Computed values

PdTeSe [P21/c], +0.8% uniaxial strain along [001] | PBE | lattice constant a: 6.673 Å | lattice constant b: 6.361 Å | lattice constant c: 6.549 Å | density: 7.479 g/cm³ | mean distance to the nearest neighbour: 2.599 Å | shortest distance from Te to its first shell of neighbours: 2.688 Å
Ti4C3Si [P63/mmc] | r²SCAN | density: 4.592 g/cm³ | mean distance to the nearest neighbour: 2.182 Å | lattice constant a: 3.072 Å | lattice constant c: 22.61 Å | mean distance from the Ti site to its first shell of neighbours: 2.147 Å; vs experimental value: density = 4.59 g/cm³ (theoretical density from lattice parameters), a = 3.07, c = 22.6 Å
Ag [I4/mmm] | PBEsol | density of states within about 0.2 eV of the Fermi level: 0.273 states/eV per atom | mean Fermi velocity: 13.95 10⁵ m/s
NaMnO2 [P-1] | PBEsol | volume: 11 Å³ per atom; vs experimental value: NaMnO2 (C2/m): volume = 10.70 Å³/atom (diffraction)